Computed values

* VNi₃, film with its surfaces parallel to the (101̄0) planes, around 8 angstroms thick, outermost nickel swapped out for cobalt: GGA-PBEsol (remark: doubtful) work function Φ 4.79 eV
* orthorhombic La₂Ni₄GeP₃ (Cmm2), antimony at the phosphorus position (site 3 of 3), 1 out of 9: DFT-LDA mean density of states in a window of roughly ±0.4 eV centred on EF 0.485 states/eV per atom
* tetragonal ordered LaAu₂In₀.₅Ga₁.₅ (P4̄m2), neutral interstitial lanthanum, 30-atom supercell, referenced to the pure elements: r²SCAN defect formation enthalpy ΔHf 2.09 eV
* rhombohedral Mg₂MoInO₆ (R3), lithium at the magnesium position (site 1 of 2), 1 out of 8: r²SCAN lattice parameter a 5.224 Å, c-axis length 14.05 Å, mean dopant-site bond length (CN = 6) 2.250 Å, per-atom volume change ΔV/V0 -0.117 %
* tetragonal MoPt₅Cu₄ (P4/mmm), (110) facet, 3.9 Å thick layer: r²SCAN specific surface energy 2.17 J/m2
* monoclinic NiCu₂Al₂ (Cm), (010) facet, 3.5 Å thick layer: WC (remark: doubtful: it includes the strain energy of another functional's geometry) specific surface energy 2.02 J/m2
* triclinic InSb₂Se (P1̄), (100) facet, 8.0 Å thick layer: DFT-LDA electron affinity (EA) 4.69 eV
* α-Sn (Fd-3m), Nb substituting for Sn, 3.12% Nb: vdW-DF3-opt1 mean density of states in a window of roughly ±0.4 eV centred on EF 0.276 states/eV per atom
* tetragonal Pd₉CuZn₂ (P4/mmm), aluminum at the zinc position, 1 out of 8: GGA-PBEsol mean density of states in a window of roughly ±0.4 eV centred on EF 0.841 states/eV per atom
* CdZnS2 (Pna21), (100) surface, 10.2 Å film: HISS calculated minimum direct band gap 3.291 eV
* rhombohedral NbNi₃ (R3̄m), (0001) facet, 19.2 Å thick layer: EV93 work function Φ 4.27 eV
* La6OsI10 (P-1), neutral Os-on-I antisite (site 4 of 5), 34-atom cell, from the pure elements: HSE defect formation enthalpy ΔHf 5.45 eV
* rhombohedral LiMnCl₃ (R3̄): SevenNet-0 (machine-learned potential) formation energy from the elements -1.44 eV atom⁻¹
* monoclinic Sn₅Ge₃Si₄ (Pm), bismuth at the tin position (site 5 of 5), 1 out of 10: GGA-PBEsol mean density of states in a window of roughly ±0.4 eV centred on EF 0.197 states/eV per atom
* BaGa4O7 (C2/c), N substituting for O (site 3 of 4), 1 in 14: SevenNet-l3i5 (machine-learned potential) substitution energy 4.76 eV
* tetragonal ordered TaW₀.₅Mo₁.₅N₂ (P4mm): GGA-PBEsol bulk modulus 346 GPa
* monoclinic LaCuO₃ (P2₁/c), (001) facet, 12.5 Å thick layer: PBEsol+U+D3(BJ) (remark: doubtful: it includes the strain energy of another functional's geometry) specific surface energy 1.23 J/m2
* HfTi2N3 (P-1): r²SCAN lattice parameter a 3.077 Å, lattice parameter b 5.340 Å, c-axis length 8.106 Å
* tetragonal Hf₄CuP (P4/mcc): r²SCAN+SOC (remark: doubtful: it includes the strain energy of another functional's geometry) formation energy from the elements -0.57 eV atom⁻¹
* monoclinic ordered CsRbAgP₀.₅As₀.₅ (Pm): MACE-MPA-0 (machine-learned potential) formation energy from the elements -0.33 eV atom⁻¹
* 4H-tin(IV) sulfide (P6₃mc), arsenic at the tin position, 1 out of 8: DFT-LDA (remark: doubtful) calculated max. energy gap near EF 0.256 eV [measured: undoped SnS2 (4-layer polytype, P63mc): band gap = 2.22 eV (optical absorption)]
* tetragonal neptunium diarsenide (P4/nmm), neutral vacant arsenic site (5-fold site), calculated in a cell of 24 atoms: GGA-PBEsol mean density of states in a window of roughly ±0.4 eV centred on EF 2.033 states/eV per atom, spin polarization around the Fermi energy 81.39 %, total spin magnetic moment of the cell 25.2 μ_B, highest spin moment of any atom 3.050 μ_B
* BaTiS4 (C2/c), Zr substituting for Ti, 1 in 8: r²SCAN0 calculated max. energy gap near EF 3.282 eV, calculated E_gap (HOMO-LUMO) 3.282 eV
* monoclinic NiBiF₅ (C2/c): GGA-PBEsol (remark: not the ground state) highest spin moment of any atom 1.668 μ_B